Q: What does r²SCAN give for Ta₃CN₂ [C2/m] (uniaxial strain ∥ [100]: +0.5%)?
A: The volume per atom is 11 Å³/atom.

Q: What does GGA-PBEsol give for Sn₄GeSeTe₄ [R3m] (biaxial ε∥ = -1.2%, (0001) plane)?
A: The E_strained − E_unstrained is 2.042 meV/atom and the half-trace of the in-plane stress tensor (compression negative) is -0.880 GPa.

Q: What does r2SCAN+rVV10 give for Hf₄S₇Se [P3m1] (biaxial ε∥ = -1.5%, (0001) plane)?
A: The harmonic mean of the directional hole effective masses is 0.346 m_e, the E_strained − E_unstrained is 6.014 meV/atom and the half-trace of the in-plane stress tensor (compression negative) is -2.780 GPa.

Q: What does GGA-PBEsol give for Cu₂O (dicopper oxide) [Pn3̄m] (+4.5% [110] uniaxial strain, lateral dimensions fixed)?
A: The E_strained − E_unstrained is 8.123 meV/atom and the uniaxial stress (tension positive) is 5.823 GPa.

Q: What does GGA-PBEsol give for Mg₂Zn₃O₅ [Imm2]?
A: The a-axis lattice constant is 3.233 Å, the lattice parameter b is 16.09 Å, the unit-cell parameter c is 4.560 Å, the density is 4.548 g/cc, the average distance from each atom to its closest neighbor is 1.970 Å and the shortest center-to-vertex distance in the Zn coordination polyhedron is 1.970 Å.

Task: estimate the GGA-PBE result for TbFe₆Sn₆ [Cmcm].
Answer: volume per atom 18 Å³/atom
Experiment gives it a volume of 17.22 Å³/atom (diffraction).

Task: estimate the PBE+D4 result for ZnGa₂S₄ (zinc thiogallate) [Aem2].
Answer: E_f -0.9 eV per atom

Q: What does LDA give for B2 IrAl (6 GPa)?
A: The volume per atom is 13 Å³/atom.

Q: What does GGA-PBE give for Y₃InN₄ [Cmmm]?
A: The theoretical smallest direct gap is 0.891 eV.

Task: estimate the LDA result for GeSi₂N₄ [Pm] (remark: doubtful: it includes the strain energy of another functional's geometry).
Answer: E_f -1.0 eV per atom

Task: estimate the GGA-PBE result for BaSiF6 [P2/m] (on the lattice of BaTiF6) (remark: doubtful).
Answer: harmonic mean of the directional hole effective masses 7.945 m_e

Task: estimate the rev-vdW-DF2 result for Rb (rubidium) [Im3̄m].
Answer: elastic stiffness constant C44 2.18 GPa and Voigt-Reuss-Hill Poisson ratio ν_VRH 0.401
Measurements on it find a C44 of 1.71 GPa (cubic, single crystal, 170 K) and a Poisson's ratio of 0.3 (bcc, 298 K).

Q: What does r2SCAN+rVV10 give for MgMnO2 [C2/m] (remark: doubtful)?
A: The harmonic mean of the directional hole effective masses is 1.781 m_e.

Task: estimate the LDA result for Au5In [Pmm2].
Answer: volume per atom 18 Å³/atom

Task: estimate the SevenNet-l3i5+D3(BJ) (machine-learned potential) result for WSSe [P6̄m2] (biaxial ε∥ = +2%, (0001) plane).
Answer: volume per atom 19 Å³/atom

Q: What does GGA-PBE give for TiPtSi₂ [Pmn2₁] (biaxially strained by +1.5% in the (001) plane, cell otherwise fixed)?
A: The theoretical band gap is 0.0 eV.

Task: estimate the rev-vdW-DF2 result for SrGeF₂I₂ [R3̄m].
Answer: density 4.734 g/cc, average distance from each atom to its closest neighbor 2.813 Å, a-axis lattice constant 4.092 Å, unit-cell parameter c 32.81 Å and mean bond length between the Sr site and its 6 nearest neighbours 3.175 Å

Q: What does r²SCAN give for a two-dimensional crystal of TiSn₃S₈ (fixed ZrSn₃S₈ cell)?
A: The conduction band minimum below the vacuum level is 6.0 eV.

Task: estimate the TPSS result for BeCd₂ [Amm2].
Answer: DOS within ~0.2 eV of EF 0.262 states/eV per atom

Q: What does GGA-PBEsol give for Na₄HgAs₂ [R3̄m] (remark: doubtful)?
A: The average electronic part of the relative permittivity is 6.943 and the isotropically averaged refractive index n(λ → ∞) is 2.635.

Task: estimate the rigid-ion Morse (force field) result for MgZnSiO4 [Imma] (-0.8% biaxial strain in the (001) plane).
Answer: E_strained − E_unstrained 0.741 meV/atom and half-trace of the in-plane stress tensor (compression negative) -1.526 GPa

Task: estimate the PW91 result for Cr₂Nb₄C₃ [P3̄m1] (fixed Ta₂Nb₄C₃ cell) (remark: doubtful).
Answer: DOS within ~0.2 eV of EF 0.726 states/eV per atom

Task: estimate the GW (G₀W₀@PBE) result for CaCl2 [Fm-3m] (+3% biaxial strain in the (001) plane, other dimensions held).
Answer: theoretical smallest direct gap 7.735 eV
As measured, unstrained CaCl2 (Pnnm) has a band gap of 10.5 eV (single crystal, XPS and quantum yield).

Q: What does GGA-PBE give for Ta₂MoOs [Fm3̄m]?
A: The lowest zone-center optical phonon frequency (negative if imaginary) is 157.6 1/cm.